Simulation summary

According to DFT (LDA), a (001)-oriented surface of TiGe2O6 (C2) (5.8 Å film) has an electron affinity of 4.6 eV.
According to DFT-PBEsol, a (110)-oriented surface of rocksalt EuO (8.8 Å film) has an E_vac − EF of 2.4 eV. Experiment gives EuO (Fm-3m) a work function of 2 eV.
According to DFT-PBEsol, Si4GeC2Sn (Pm) (remark: doubtful: the cell and its end members may not have kept one structure) has a mixing energy relative to Si4Ge3Sn and Si4C3Sn in the Pm structure of -29.60 meV per atom.
According to DFT-PBEsol, a Ta dopant on a Sn site (Ta_Sn) in SnSiO4 (C2221) (1 in 4) (remark: doubtful) has a substitutional energy of -2.9 eV.
According to PET-OMat-S (machine-learned potential), a neutral C monovacancy (V_C) in Ti2CN (R-3m) (28-atom cell, from the pure elements) has a ΔEf of 0.9 eV.
According to r2SCAN+D3(BJ), the (11-20) surface of In3P2As (P3m1) (4.3 Å film) has an electron affinity of 3.5 eV.
According to PET-OMat-S (machine-learned potential), S substituting for As in B3P2As (Imm2) (1 in 5) has a substitutional energy of 0.5 eV.
According to PBE+D3, a film, in (110) orientation, of CdGeAs2 (about 8 Å thick (on the ordered crystal's own axes), with N for the outermost As) has a theoretical minimum vertical band gap of 0.694 eV.
According to DFT-r2SCAN, a (001)-oriented surface of anatase HfO2 (I41/amd) (5.2 Å film) has an electron affinity of 1.7 eV. In the lab, HfO2 (phase not stated) shows an electron affinity of 2.5 eV.
According to r2SCAN+rVV10, FeCo2PtNi4 (P-4m2) has a D(E) averaged from about 0.4 eV below to about 0.4 eV above EF of 0.777 states/eV per atom, a spin polarisation in the vicinity of the Fermi level of -62.70 % and a max. atomic spin moment ms of 2.975 μ_B.
At the DFT-PBE level, a neutral Se vacancy in a sheet of PtSe2 (36-atom cell, Se-rich) shows a ΔEf of 1.9 eV.
At the DFT-PBEsol level, HfWN2 (P-6m2) shows a V/N of 11 A^3/atom.
According to MACE-MPA-0 (machine-learned potential), InAgS2 (Pna21) has a V/N of 25 A^3/atom. As measured, it has a volume of 24.22 Å³/atom (diffraction).
According to WC, β-Ni4Mo has a D(E) averaged from about 0.2 eV below to about 0.2 eV above EF of 1.065 states/eV per atom.
According to DFT-PBE, a neutral Li interstitial (Li_i) in cubic spinel Ge3N4 (28-atom cell, N-rich) (remark: doubtful: it includes the strain energy of another functional's geometry) has a ΔEf of 2.8 eV.
According to DFT-PBE, a neutral B interstitial (B_i) in NbC (I4/mmm) (under +1.6% of biaxial strain in the (001) plane, 32-atom cell, C-rich) (remark: doubtful: it includes the strain energy of another functional's geometry) has a ΔEf of 2.9 eV.